Simulation summary

Calculations on La3Y3Al2 (P-6m2) with r²SCAN (remark: the magnetic order is undecided) yield a largest atomic moment of 0.15 μB, a magnetisation of 0.00 T, a size of the spin polarisation at Fermi level of 0.0 % and a lead of parallel spins over the best other order of -3 meV per magnetic atom.

Calculations on Be2VO3F3 (I212121) with r²SCAN yield a computed least direct gap of 3.03 eV.

With r2SCAN+rVV10, we obtain for Na2ZrBr6 (P-31m) a static permittivity of 5.8.

With r²SCAN, we obtain for Sr2Cu2Se (R-3m) a volume of 25.6 Å³/atom.

With r2SCAN+rVV10, we obtain for TlCaF3 (C2/m) an energy of formation of -3.29 eV/atom.

Calculations on Cs3AgCl2 (P4/mmm) with r²SCAN (remark: without LO-TO splitting) yield a top optical phonon of 145 cm-1.

With r²SCAN, we obtain for Os2Rh (Cmcm) a volume of 13.9 Å³/atom.

Calculations on PdAsSe (P213) with r²SCAN yield a density of 7.46 g/cm³, an energy above competing phases of -48 meV/atom, a cohesive energy of 3.55 eV/atom and a states at Fermi level of 0.52 per eV per atom. In the lab, PdAsSe (kalungaite, Pa-3) shows a density of 7.59 g/cm³ (calculated from X-ray cell, natural mineral).

With r2SCAN, from the Fermi surface, we obtain for YbRu2As2 (I4/mmm) a mean plasma frequency of 3.42 eV.

Calculations on Rh2H (P-4m2) with r²SCAN yield a largest atomic moment of 0.73 μB, a magnetisation of 0.69 T, a size of the spin polarisation at Fermi level of 19 % and a lead of parallel spins over the best other order of 23 meV per magnetic atom.

With derived from G0W0 from r2SCAN, we obtain for InHfCl4F (C2/m) a computed band gap by G0W0 of 4.84 eV.

Calculations on CaNiF6 (R-3) (temperature: 300) with Boltzmann equation in PET-MAD (on a structure that the potential relaxed and DFT didn't) yield a mean lattice thermal conductivity at 300 K by the Boltzmann equation in a learned potential of 2.00 W/(m K), a lattice thermal conductivity in its best direction at 300 K by the Boltzmann equation in a learned potential of 2.50 W/(m K), a lattice thermal conductivity in its worst direction at 300 K by the Boltzmann equation in a learned potential of 1.70 W/(m K), a ratio of the best direction's lattice thermal conductivity to the worst's at 300 K by the Boltzmann equation in a learned potential of 1.44, a mean lattice thermal conductivity with one isotope of each element at 300 K by the Boltzmann equation in a learned potential of 2.00 W/(m K) and a mean width of the phonons, as a share of their frequency, at 300 K by the Boltzmann equation in a learned potential of 5.6 %.

With r²SCAN, we obtain for SrIn2O4 (Fd-3m) a mean electron mass of 0.31 m_e.

Calculations on RbAlTiO4 (Cm) with r²SCAN yield a computed least direct gap of 5.06 eV.

Calculations on Pd3Ga (Pm-3m) with DFT-LDA yield a density of 11.56 g/cm³ and a states at Fermi level of 0.90 per eV per atom.

Calculations on CsLuO2 (R32) with HSE yield a computed band gap of 4.54 eV.

With DFT-LDA, we obtain for 1T-TiTe2 (P-3m1) a density of 6.82 g/cm³ and a states at Fermi level of 0.50 per eV per atom. In experiments on it, the density is 6.28 g/cm³.

With r2SCAN+rVV10, we obtain for CsCl-type PbTe an energy of formation of -0.24 eV/atom. Experiment gives PbTe (Fm-3m) a formation enthalpy of -70.6 kJ/mol (at 298 K).

With a learned potential, which relaxed it where DFT didn't, we obtain for ZrB (P6_3/mmc) a volume, as a learned potential alone relaxes it of 13.67 Å³ per atom, a formation energy, as a learned potential alone relaxes it of -0.759 eV per atom and an energy above rivals, as a learned potential alone relaxes it of 51 meV per atom.

With HSE, we obtain for Na2Li2SrP2 (R-3m) a computed band gap of 1.79 eV.

Calculations on TlHfS2 (P63/mmc) with r²SCAN (remark: the magnetic order is undecided) yield a net moment of 0.10 μB/atom.

With r²SCAN, we obtain for La3O4Br (P4/mmm) an electronic permittivity of 4.08, a lowest optical vibration at Γ of 30 cm⁻¹, a highest vibration at Γ, with the longitudinal shift of 552 cm⁻¹ and a mean frequency of the polar vibrations of 38 cm⁻¹.

Calculations on Pd2AgSn (Fm-3m) with r²SCAN yield a volume of 16.7 Å³/atom.

With r2SCAN+rVV10, we obtain for ScAlSe3 (R3m) (remark: without LO-TO splitting) a top optical phonon of 439 cm-1.

Calculations on PdAg2Cd (I4/mmm) with GGA-PBEsol yield an energy of formation of -0.17 eV/atom.

With r²SCAN, we obtain for Rb2Li3GaO4 (Ibam) a volume of 13.5 Å³/atom.

Calculations on LiMgAu2 (Fm-3m) with r²SCAN yield an energy of formation of -0.58 eV/atom.

With r2SCAN+rVV10, we obtain for Li11Si6As5Te22 (C2) an energy of formation of -0.45 eV/atom.

Calculations on NaPaXe2Cl6 (Fm-3m) with r2SCAN+rVV10 yield a net moment of 0.00 μB/atom.

With r2SCAN+rVV10, we obtain for Ba2AuN (P-3m1) a volume of 27.3 Å³/atom.

Calculations on Sn2TaS2 (R3m) (wavelength: 633, thickness: 10) with GGA-PBE yield a chroma C* of 7, a share of sunlight that a flat surface absorbs of 35 %, a share of daylight that a film 10 nm thick passes of 37 % and a width of the hyperbolic range of photon energy of 0.00 eV.

Calculations on BeV2O6 (C2) with DD-r2SCANH yield a computed band gap of 4.75 eV.